First-principles data

With DD-RSH-CAM, we obtain for a neutral germanium monovacancy in monoclinic MnNa<sub>2</sub>GeO<sub>4</sub> (Pc) (simulation box of 32 atoms) a theoretical largest E<sub>g</sub> near the Fermi energy of 5.444 eV, a theoretical energy of the lowest unoccupied state relative to the highest occupied state of 5.444 eV, a net spin magnetization integrated over the cell of 16 μB and a maximum local spin moment of 3.599 μB. With hybrid DFT (HSE06), we obtain for a neutral P interstitial in CrPO4F (C2/c) (28-atom cell) a theoretical largest E<sub>g</sub> near the Fermi energy of 3.105 eV, a theoretical energy of the lowest unoccupied state relative to the highest occupied state of 3.105 eV, a net spin magnetization integrated over the cell of 13 μB and a maximum local spin moment of 3.720 μB. With B3LYP, we obtain for trigonal Al<sub>6</sub>Ga<sub>10</sub>PSe<sub>13</sub>S<sub>2</sub> (P3m1) (middle one of the dopant pairs) a theoretical largest E<sub>g</sub> near the Fermi energy of 1.161 eV and a theoretical energy of the lowest unoccupied state relative to the highest occupied state of 1.161 eV. Calculations on a neutral aluminum monovacancy in tetragonal ordered In<sub>0.4</sub>Ga<sub>0.2</sub>Al<sub>0.4</sub>N (I-4m2) (simulation box of 50 atoms) with DD-RSH-CAM yield a theoretical largest E<sub>g</sub> near the Fermi energy of 1.091 eV, a theoretical energy of the lowest unoccupied state relative to the highest occupied state of 1.091 eV, a net spin magnetization integrated over the cell of 3 μB and a maximum local spin moment of 0.658 μB. With hybrid DFT (HSE06), we obtain for Ge2As2Te5 (P-3m1) a theoretical largest E<sub>g</sub> near the Fermi energy of 0.497 eV and a theoretical energy of the lowest unoccupied state relative to the highest occupied state of 0.497 eV. Calculations on tin substituting for antimony in rhombohedral Al<sub>6</sub>As<sub>5</sub>Sb (R3) (1 out of 4) with B1WC (remark: doubtful: the k-mesh, or the interpolation on it, may be too coarse) yield a theoretical largest E<sub>g</sub> near the Fermi energy of 1.396 eV. Calculations on a neutral H interstitial in InGa7Te2Se6 (P3m1) (48-atom cell) with HSE06+D3(BJ) yield a theoretical largest E<sub>g</sub> near the Fermi energy of 0.671 eV and a theoretical energy of the lowest unoccupied state relative to the highest occupied state of 0.000 eV. With DFT (r2SCAN), we obtain for Ti substituting for Al (site 6 of 6) in Al3PAsSb (P1) (1 in 24) a theoretical largest E<sub>g</sub> near the Fermi energy of 0.531 eV and a theoretical energy of the lowest unoccupied state relative to the highest occupied state of 0.531 eV. Calculations on Ir substituting for Si in Ni2SiO4 (Fd-3m) (1 in 4) with DD-r²SCANH (remark: doubtful) yield a theoretical largest E<sub>g</sub> near the Fermi energy of 1.893 eV, a theoretical energy of the lowest unoccupied state relative to the highest occupied state of 1.893 eV, a net spin magnetization integrated over the cell of 15 μB and a maximum local spin moment of 1.715 μB. Calculations on Sr2InTaO6 (C2/m) with M05 yield a theoretical largest E<sub>g</sub> near the Fermi energy of 6.647 eV and a theoretical energy of the lowest unoccupied state relative to the highest occupied state of 6.647 eV. Experimentally, Sr2InTaO6 (P21/c) has a band gap of 3.84 eV (powder, diffuse reflectance). With hybrid DFT (HSE06), we obtain for rhombohedral ordered In<sub>0.25</sub>Ga<sub>0.375</sub>Al<sub>0.375</sub>N (R3m) a theoretical largest E<sub>g</sub> near the Fermi energy of 2.780 eV and a theoretical energy of the lowest unoccupied state relative to the highest occupied state of 2.780 eV. Calculations on a neutral oxygen monovacancy (3-fold site) in tetragonal HfMnAs<sub>2</sub>O<sub>8</sub> (I-4m2) (simulation box of 36 atoms) with hybrid DFT (HSE06) (remark: not the ground state) yield a theoretical largest E<sub>g</sub> near the Fermi energy of 3.436 eV, a theoretical energy of the lowest unoccupied state relative to the highest occupied state of 3.436 eV, a net spin magnetization integrated over the cell of 15 μB and a maximum local spin moment of 4.474 μB.